{"formula": "Pd5 Ti3", "sg": "P4/mmm", "measured": "a = 3.263, c = 11.436 Å (tetragonal tP8)", "xc": "r2SCAN meta-GGA", "a-axis lattice constant [Å]": 3.279, "unit cell dimension c [Å]": 11.46}
{"formula": "ScHCl", "sg": "R-3m", "case": "sheet, 1 layer", "xc": "r2SCAN+D3(BJ)", "D(E) averaged from about 0.2 eV below to about 0.2 eV above EF [states/eV per atom]": 0.198}
{"formula": "Y2VO5", "sg": "C2/c", "xc": "revM11", "remark": "doubtful", "calculated largest eigenvalue gap in the neighborhood of the Fermi level [eV]": 9.426}
{"formula": "Ag3 F1 O4 S1", "sg": "P4̄3m", "case": "point defect Cd_Ag, site fraction 1/12", "xc": "HSE06 hybrid DFT", "calculated largest eigenvalue gap in the neighborhood of the Fermi level [eV]": 2.228, "calculated gap between the highest occupied and lowest unoccupied levels [eV]": 0.000}
{"formula": "In4AlAs5", "sg": "I-4", "case": "(100) surface, 9.5 Å film", "xc": "BEEF-vdW", "ionization potential [eV]": 4.79}
{"formula": "BaIrAlO6", "sg": "P312", "case": "(11-20) surface, 7.6 Å film", "xc": "HSEsol", "ionization potential [eV]": 6.88}
{"formula": "Al1 Cu1 Pd1 Zn1", "case": "(110)-oriented film, ~11 Å thick, outermost Al replaced by In", "xc": "HSEsol", "WF [eV]": 4.61}
{"formula": "orthorhombic lanthanum scandium oxide", "case": "point defect Hf_Sc, site fraction 1/8", "measured": "undoped LaScO3 (Pnma): band gap = 6.0 eV (onset of optical conductivity)", "xc": "HSE06 hybrid DFT", "calculated largest eigenvalue gap in the neighborhood of the Fermi level [eV]": 5.686, "calculated gap between the highest occupied and lowest unoccupied levels [eV]": 0.000}
{"formula": "As3 Cu4 Ge1 Sr2", "sg": "P4̄m2", "case": "point defect Ge_As× (5-fold site), 30 atoms/cell", "xc": "HSE06 hybrid DFT", "D(E) averaged from about 0.4 eV below to about 0.4 eV above EF [states/eV per atom]": 0.263}
{"formula": "Al2 Ga1 In1 P3 Sb1", "sg": "Amm2", "xc": "r2SCAN+rVV10+SOC", "E_form [eV atom⁻¹]": -0.45}
{"formula": "Ag2 S3 Si1", "sg": "Cc", "case": "point defect Pt_Ag (site 1 of 2), site fraction 1/12", "xc": "GGA-PBEsol", "a-axis lattice constant [Å]": 6.631, "unit cell dimension b [Å]": 11.99, "unit cell dimension c [Å]": 6.404, "⟨dNN⟩ (dopant site, 4-fold coordination) [Å]": 2.432, "volume change per atom [%]": -0.236}
{"formula": "Ca2 Ga1 Si1", "sg": "Amm2", "case": "(0 1 0)-oriented surface, slab thickness = 4.4 Å", "xc": "r2SCAN meta-GGA", "calculated bandgap [eV]": 0.00}